First-principles data

r2SCAN meta-GGA run on Sr2TaNbO7 (No. 38) finished: cell volume per atom = 14.1 Å³ per atom
LAK run on Heusler TiRu2Al (Fm-3m) finished: cell volume per atom = 14.3 Å³ per atom
PET-OMAD-S (machine-learned potential) run on Al3GaSe6 (No. 8) finished: cell volume per atom = 27.4 Å³ per atom
PET-OMat-S (machine-learned potential) run on Rb2PdS2 (Cmc21) finished: cell volume per atom = 28.0 Å³ per atom
PET-MAD-S 1.6 (machine-learned potential) run on Au6In2Ag (C2/m) finished: cell volume per atom = 18.8 Å³ per atom
MACE-MPA-0 (machine-learned potential) run on Mg2SiO4 (No. 164) finished: cell volume per atom = 10.8 Å³ per atom [measured: Mg2SiO4 (Pnma): volume 10.33 Å³/atom (298 K, diffraction)]
DFT (PBEsol) run on Mo2Ga2C (No. 194) finished: cell volume per atom = 14.2 Å³ per atom
r2SCAN meta-GGA run on Cu4Zn2SiGeS8 (No. 5) finished: cell volume per atom = 18.2 Å³ per atom
r2SCAN meta-GGA run on MoCu (No. 166) finished: cell volume per atom = 13.9 Å³ per atom
DFT (PBEsol) run on Ga2Al3P5 (No. 160) finished: cell volume per atom = 20.3 Å³ per atom
PET-MAD-S 1.6 (machine-learned potential) run on BeCN2 (I-42d) finished: cell volume per atom = 9.4 Å³ per atom
r2SCAN meta-GGA run on MnCo7 (No. 229) finished: cell volume per atom = 11.3 Å³ per atom
r2SCAN meta-GGA run on PbHgTe2 (No. 12), -0.8% biaxial strain in the (010) plane finished: cell volume per atom = 31.5 Å³ per atom
DFT (PBEsol) run on Cs2RbFeF6 (No. 87), spins alternating (001) planes finished: cell volume per atom = 19.3 Å³ per atom
DFT-LDA run on LaMnSiN (No. 129), -2.4% uniaxial strain along [001] finished: cell volume per atom = 14.7 Å³ per atom
r2SCAN meta-GGA run on Ti2Te3 (No. 148), +1.5% biaxial strain in the (10-10) plane finished: cell volume per atom = 25.9 Å³ per atom
optB88-vdW run on Mg4CdZnS6 (No. 10) finished: cell volume per atom = 18.4 Å³ per atom
DFT (PBEsol) run on SrCd2N2 (No. 164) finished: cell volume per atom = 16.3 Å³ per atom
SevenNet-l3i5 (machine-learned potential) run on FeS (P-6m2), at 3 GPa (remark: not the ground state) finished: cell volume per atom = 12.1 Å³ per atom [measured: FeS (P-62c) at ambient pressure: volume 15.11 Å³/atom (diffraction)]
MACE-MPA-0 (machine-learned potential) run on NbZrW2C4 (Imma), Imma order with 62% unlike pairs finished: cell volume per atom = 11.3 Å³ per atom
WC run on CsAu (No. 221), at 8 GPa finished: cell volume per atom = 27.7 Å³ per atom [measured: CsAu (Pm-3m) at ambient pressure: volume 38.60 Å³/atom (293 K, diffraction)]
MACE-MPA-0+D3(BJ) (machine-learned potential) run on LaAuSe2 (Pc) finished: cell volume per atom = 30.2 Å³ per atom
SevenNet-l3i5 (machine-learned potential) run on IrCuN4 (No. 65) finished: cell volume per atom = 10.5 Å³ per atom
vdW-DF run on PbH2S2 (No. 164) finished: cell volume per atom = 23.0 Å³ per atom